{"formula": "Nb5Cr", "sg": "Cmmm", "case": "(010)-oriented surface, 6.7 Å film", "xc": "r2SCAN+rVV10", "remark": "doubtful", "N(E) within ~0.2 eV of EF [states/eV per atom]": 1.205}
{"formula": "Sc2TiRu3Si3", "sg": "Amm2", "case": "(010)-oriented surface, 17.4 Å film", "xc": "r2SCAN+rVV10", "workfunction [eV]": 3.94}
{"formula": "TlHfSe2Cl", "sg": "P21/m", "case": "(100) surface, 8.2 Å film", "xc": "PET-MAD-S 1.6 (machine-learned potential)", "surface energy σ [J/m2]": 0.17}
{"formula": "ZrIrAl2", "sg": "Cmcm", "xc": "TASK", "calculated energy gap [eV]": 0.00}
{"formula": "Mo2RhNi", "sg": "Pmmm", "case": "(110)-oriented surface, 4.4 Å film", "xc": "vdW-DF-cx", "calculated energy gap [eV]": 0.00}
{"formula": "Ca3Mg2In2", "case": "film, in (001) orientation,, about 10 Å thick (on the ordered crystal's own axes), with Ba for the outermost Ca", "xc": "r2SCAN", "N(E) within ~0.2 eV of EF [states/eV per atom]": 0.642}
{"formula": "Ta2NbIn2Se6", "sg": "R32", "case": "(10-11)-oriented surface, 5.1 Å film", "xc": "r2SCAN", "workfunction [eV]": 4.49}
{"formula": "Co2Pd2Ni5", "sg": "C2/m", "case": "(100) surface, 20.5 Å film", "xc": "HSE06", "calculated energy gap [eV]": 0.00}
{"formula": "HfNb4N5", "sg": "I4/m", "case": "(100)-oriented surface, 10.5 Å film", "xc": "r2SCAN", "mean distance to the closest neighbouring atom [Å]": 2.123, "separation of the film's two opposite outermost atomic planes [Å]": 9.884, "minimum nearest-neighbour distance [Å]": 2.050}
{"formula": "Mg2C3", "sg": "C2/m", "case": "(100) surface, 4.7 Å film", "xc": "r2SCAN+D3(BJ)", "CBM depth below vacuum [eV]": 2.64}
{"formula": "SrH4O2I2", "sg": "C2/m", "xc": "HSE06", "calculated widest band gap in the vicinity of the Fermi level [eV]": 5.266, "calculated HOMO-LUMO energy gap ΔEHL [eV]": 5.266}
{"formula": "ordered Rb0.5K1.5NaBi", "sg": "P3m1", "case": "neutral K monovacancy (V_K) (next to 4 Bi, 1 K, 3 Na and 3 Rb), 32-atom cell", "xc": "r2SCAN", "average outward relaxation of the first-neighbor shell around the defect [Å]": -0.132, "max. displacement of host atoms [Å]": 0.487}
{"formula": "BaAu2InBi", "sg": "I-4m2", "case": "(100)-oriented surface, 7.0 Å film", "xc": "r2SCAN+D3(BJ)-ATM+SOC", "N(E) within ~0.2 eV of EF [states/eV per atom]": 0.529}
{"formula": "LaFe2Si", "sg": "R3m", "xc": "PBEsol", "C12 [GPa]": 72.16, "C13 [GPa]": 57.71, "C33 [GPa]": 190.9, "C44 [GPa]": 34.53, "largest on-site spin moment [Bohr magnetons]": 1.081, "Poisson's ratio νH in the Hill approximation": 0.293}
{"formula": "Rb2NaNbOF5", "sg": "I4mm", "case": "neutral Rb monovacancy (V_Rb), 30-atom cell", "xc": "r2SCAN", "average outward relaxation of the first-neighbor shell around the defect [Å]": 0.070, "max. displacement of host atoms [Å]": 0.119}
{"formula": "Cr2FeGaN", "sg": "P4/mmm", "case": "neutral Cr-on-Fe antisite, 30-atom cell", "xc": "r2SCAN", "total spin moment per cell [Bohr magnetons]": 42.59, "largest on-site spin moment [Bohr magnetons]": 2.665}
{"formula": "LaIn2BiSe4", "sg": "P2/m", "xc": "PET-OMat-S (machine-learned potential)", "compression modulus [GPa]": 34}
{"formula": "ordered Sc0.5Ga0.5N", "sg": "R-3m", "case": "neutral Sc monovacancy (V_Sc), 28-atom cell, from the pure elements", "xc": "MACE-MPA-0 (machine-learned potential)", "defect formation energy [eV]": 5.02}
{"formula": "ordered Hf0.5Zr2.5Ru2", "sg": "P4/mmm", "xc": "LDA", "N(E) within ~0.4 eV of EF [states/eV per atom]": 0.641}
{"formula": "Si2CN4", "sg": "Pc", "case": "Li substituting for Si, 1 in 8", "xc": "r2SCAN", "total spin moment per cell [Bohr magnetons]": 3, "largest on-site spin moment [Bohr magnetons]": 0.528}
{"formula": "TlInSb4", "sg": "P6/mmm", "case": "neutral Sb-on-Tl antisite, 36-atom cell, from the pure elements", "xc": "MS2", "remark": "doubtful: it includes the strain energy of another functional's geometry", "defect formation energy [eV]": 0.92}
{"formula": "NbCo2Al3", "sg": "P4/mmm", "case": "(110)-oriented surface, 4.0 Å film", "xc": "PBEsol+DMFT", "highest long-lived on-site d-electron moment in the paramagnetic (PM) phase [Bohr magnetons]": 0.368, "max. instantaneous d moment [Bohr magnetons]": 1.757, "m*/m_band": 1.584}
{"formula": "Sc3CoAg2", "sg": "Cmmm", "xc": "PBEsol", "N(E) within ~0.4 eV of EF [states/eV per atom]": 0.780, "Voigt–Reuss–Hill shear modulus [GPa]": 31.88, "Hill-averaged Young's modulus [GPa]": 86.56, "Poisson's ratio νH in the Hill approximation": 0.357, "longitudinal sound speed in the polycrystalline material [km/s]": 4.740, "polycrystalline shear wave velocity [km/s]": 2.233}
{"formula": "Sc3Ru2PdIn3", "sg": "P-62m", "xc": "PBEsol", "compression modulus [GPa]": 118}
{"formula": "orthorhombic MgSnN2", "xc": "MS1", "calculated energy gap [eV]": 1.44, "experiment": "MgSnN2 (alloy, Fm-3m): band gap = 2.3 eV"}
{"formula": "YbPdZn", "sg": "Pnma", "xc": "r2SCAN", "mean atomic volume [Å3/atom]": 19.2}
{"formula": "Ca2Rh3PtSn4", "sg": "P-4m2", "case": "neutral Ca monovacancy (V_Ca), 30-atom cell, from the pure elements", "xc": "r2SCAN", "defect formation energy [eV]": 3.22}
{"formula": "Ba2Au", "sg": "Fd-3m", "case": "(001) surface, 9.9 Å film", "xc": "SevenNet-0 (machine-learned potential)", "surface energy σ [J/m2]": 0.17}
{"formula": "Ta4Nb3V", "sg": "P4/mmm", "case": "Mo substitutional on Nb (Mo_Nb) (14-fold site), 1 in 12", "xc": "r2SCAN", "substitutional energy [eV]": -0.35}
{"formula": "ZrGeSSe3", "sg": "Cmc21", "case": "two-dimensional structure, 1 layer", "xc": "HSE03", "calculated smallest direct gap [eV]": 1.611}
{"formula": "Si2Se", "case": "neutral Se on the Si site (Se_Si) (next to 2 Se and 2 Si) in a sheet, 24-atom cell", "xc": "HSE06", "remark": "doubtful", "ionization potential (IP) [eV]": 5.23}
{"formula": "ordered W0.875Mo0.125", "sg": "R-3m", "case": "neutral Mo on the W site (Mo_W) (site 1 of 3), 32-atom cell", "xc": "r2SCAN", "average outward relaxation of the first-neighbor shell around the defect [Å]": -0.002, "max. displacement of host atoms [Å]": 0.002}